First-principles data

Within GFN1-xTB (tight binding), Cu (ε_biax = +0.8% in the (001) plane) is found to have a V/N of 14.0 A^3/atom. When unstrained Cu (Fm-3m) is measured, the volume is 11.81 Å³/atom (diffraction).
Within DFT (PBE), t-O2Zr is found to have a wavenumber of the lowest-lying optical phonon at the Brillouin zone centre (negative if imaginary) of 73.34 1/cm.
Within rev-vdW-DF2, tetragonal MgO2Sn in P4mm, #99 (remark: doubtful) is found to have an effective mass of electrons of 0.53 m_e.
Within r2SCAN+D3(BJ), hexagonal BGaNSb in P-6m2, #187 is found to have a formation enthalpy of 0.60 eV/atom.